DFT results

When Ga5As4Sb in R3m (-2% isotropic strain within the (10-10) plane) is calculated with MACE-MPA-0 (machine-learned potential), the volume per atom is 24 Å3/atom.

When NiCuAl in Cm (uniaxial strain ∥ [001]: -1.2%) is calculated with DFT (PBE), the longest center-to-vertex distance in the Ni coordination polyhedron is 2.721 Å and the average transverse strain is 0.443 %.

When WMoRuO9 in P4mm is calculated with DFT (PBEsol), the volume per atom is 13 Å3/atom.

When SnGe7Si4 in P3m1 (+1% isotropic strain within the (0001) plane) is calculated with GFN1-xTB (tight binding), the strain energy E_s is 1.953 meV atom⁻¹ and the ⟨σ_∥⟩ (tension positive) is 1.326 GPa.

When MoSTe in R3m is calculated with r2SCAN+D3(BJ), the volume per atom is 21 Å3/atom.

When RbCaI3 in Pnma is calculated with PET-OMAD-S (machine-learned potential), the volume per atom is 40 Å3/atom.

When AuPO2 in R-3m is calculated with PET-OMAD-S (machine-learned potential), the volume per atom is 13 Å3/atom.

When WSbI in P-6m2 is calculated with DFT-LDA, the D(E) averaged from about 0.2 eV below to about 0.2 eV above E_F is 0.922 states/eV per atom.

When ScGa2AlO6 in Cm is calculated with r2SCAN meta-GGA, the calculated band gap is 3.3 eV.

We ran r2SCAN meta-GGA on FePd2PtNi4 in P4mm (uniaxial strain ∥ [001]: +1.5%) and found that its D(E) averaged from about 0.2 eV below to about 0.2 eV above E_F is 0.968 states/eV per atom, its spin polarization near the Fermi level is -68.08 %, its largest local magnetic moment (spin contribution) is 3.259 Bohr magnetons, its strain energy E_s is 1.311 meV atom⁻¹ and its uniaxial tensile stress (negative in compression) is 2.167 GPa.

When vanadium(IV) oxide(R) (+0.75% isotropic strain within the (110) plane) is calculated with CHGNet 0.3.0 (machine-learned potential) (remark: doubtful: it relaxed to a cell whose proportions differ from the given one's by over 8%), the strain energy E_s is 1.369 meV atom⁻¹ and the ⟨σ_∥⟩ (tension positive) is 2.997 GPa.

We ran DFT (PBE) on IrPt3Si4 in Pm and found that its volumetric mass density is 12.27 g/cm3, its average nearest-neighbour interatomic distance is 2.424 Å, its lattice parameter a is 5.550 Å, its b is 3.606 Å, its cell parameter along the c axis is 6.019 Å and its interaxial angle β in the conventional cell is 90.37 deg.

When GeSi5N8 in Pm (-1.5% isotropic strain within the (001) plane) is calculated with DFT (PBE), the lattice parameter a is 7.600 Å, the b is 2.911 Å, the cell parameter along the c axis is 7.778 Å, the volumetric mass density is 3.594 g/cm3, the average nearest-neighbour interatomic distance is 1.740 Å and the minimum distance from Si to its nearest neighbors is 1.724 Å.

When V4Zn5 in I4/mmm (-1.6% isotropic strain within the (001) plane) is calculated with DFT (PBEsol), the lattice parameter a is 8.592 Å, the cell parameter along the c axis is 3.234 Å, the volumetric mass density is 7.383 g/cm3, the average nearest-neighbour interatomic distance is 2.541 Å, the minimum distance from V to its nearest neighbors is 2.517 Å and the longest center-to-vertex distance in the V coordination polyhedron is 3.234 Å. When unstrained V4Zn5 (I4/mmm) is measured, a = 8.91, c = 3.224 Å (diffraction).

We ran DFT (PBE) on bcc elemental iron in Im-3m and found that its volume per atom is 11 Å3/atom. As measured, it has a volume of 11.73 Å³/atom (diffraction).

When Fe2Au3 in I4/mmm is calculated with DFT (PBE), the heat of formation is 0.1 eV per atom.

We ran PET-OMAD-S (machine-learned potential) on AlBN2 in P3m1 (-1.5% isotropic strain within the (0001) plane) and found that its volume per atom is 8 Å3/atom.

When SnHgS2 in Pm is calculated with DFT-LDA, the frequency of the lowest Γ-point optical mode (negative values denote imaginary frequencies) is 47.78 cm^-1.

When SrPbNb2O6 in P4/mmm is calculated with SevenNet-l3i5 (machine-learned potential), the bulk modulus B_0 is 162 GPa.

When InGaNAs in I212121 is calculated with SevenNet-0 (machine-learned potential), the VRH shear modulus G is 18.22 GPa, the Hill Young's modulus E_H is 49.78 GPa, the ν (Hill average) is 0.366, the Vickers hardness H_V from an empirical formula is 2.750 GPa, the v_L (polycrystal) is 3.857 km s⁻¹ and the shear sound speed (polycrystalline) is 1.772 km s⁻¹.

When Y2GaAlO6 in Cm is calculated with SevenNet-l3i5+D3(BJ) (machine-learned potential), the volume per atom is 12 Å3/atom.

When Ge2Sc2Te5 in P-3m1 (+2% biaxial strain in the (0001) plane) is calculated with rev-vdW-DF2, the lattice parameter a is 4.254 Å, the cell parameter along the c axis is 16.81 Å, the volumetric mass density is 5.502 g/cm3, the average nearest-neighbour interatomic distance is 2.935 Å, the minimum distance from Ge to its nearest neighbors is 2.982 Å and the longest center-to-vertex distance in the Ge coordination polyhedron is 3.018 Å.

When ZrAl in P4/mmm (+1.6% axial strain along [001] at fixed cross-section) is calculated with DFT (PBEsol), the calculated band gap is 0.0 eV. Experiment gives unstrained ZrAl (Cmcm) a band gap of 0 eV (metallic, no gap).

We ran DFT (PBEsol) on In2Ga2AlN5 in Imm2 and found that its lattice parameter a is 3.283 Å, its b is 16.46 Å, its cell parameter along the c axis is 4.688 Å, its volumetric mass density is 6.111 g/cm3, its average nearest-neighbour interatomic distance is 1.968 Å and its minimum distance from Al to its nearest neighbors is 1.895 Å.